Computed values

We ran PET-OMat-S (machine-learned potential) on Pt6GaPb in P4/mmm, no. 123 (under biaxial strain of +1.5% in the (100) plane) and found that its E_strained − E_unstrained is 2.722 meV per atom and its mean in-plane stress (negative in compression) is 1.685 GPa.
When rocksalt ScN in Fm-3m, no. 225 (under uniaxial strain of +2% in the [001] direction) is calculated with MACE-MPA-0+D3(BJ) (machine-learned potential), the cell volume per atom is 11.4 Å³ per atom. Experimentally, unstrained ScN (Fm-3m) has a volume of 11.39 Å³/atom (diffraction).